First-principles data

r2SCAN gives NiSi2 (C2/m) a volume per atom of 13.0 Å3/atom. As measured, NiSi2 (Fm-3m) has a volume of 13.17 Å³/atom (diffraction). PBEsol predicts that C6 Cr1 Si4 W1 (P3m1) (ε_biax = +0.8% in the (0001) plane) has a net magnetization of 0.16 μB/atom. MACE-MPA-0 (machine-learned potential) predicts that Mg1 Ni6 Sc1 Ti4 (I4/mmm) (uniaxially strained by -0.8% along [110]) has an E_strained − E_unstrained of 0.208 meV per atom and an applied uniaxial stress (σ > 0 for tension) of -0.576 GPa. SOGGA predicts that Ge5 Ni2 Pt3 Ti5 (C2) (P = 15 GPa) has a computed smallest direct gap of 0.881 eV. mBJ gives Al2 I1 Na1 S3 (Cm) (remark: doubtful) a hole conductivity effective mass (directional harmonic mean) of 0.859 m_e. vdW-DF-cx predicts that HfZr4Zn (P4/mmm) (remark: doubtful: it includes the strain energy of another functional's geometry) has a heat of formation of -0.08 eV atom⁻¹. LDA predicts that CH4P2Te (P2_12_12) (P = 0.5 GPa) has a volume per atom of 14.2 Å3/atom. LDA predicts that In2Si2O7 (indium disilicate) (C2/m) (uniaxially strained by -1% along [001]) has a computed smallest direct gap of 2.811 eV.